ceria (cerium(IV) oxide)
functional: DFT (r2SCAN)
bulk modulus: 192 GPa
lab value: bulk modulus = 204 GPa (fluorite, 300 K)

Cs10Ge4MoS16 (Cm, #8)
functional: DFT (r2SCAN)
bulk modulus: 10 GPa

ScTi3Se6S2 (P-3m1)
functional: r2SCAN+rVV10
bulk modulus: 41 GPa

ferric fluoride (Pmmn, #59)
functional: r2SCAN+U
bulk modulus: 53 GPa
lab value: FeF3 (R-3c): bulk modulus = 12 GPa (powder, high-pressure energy-dispersive X-ray diffraction)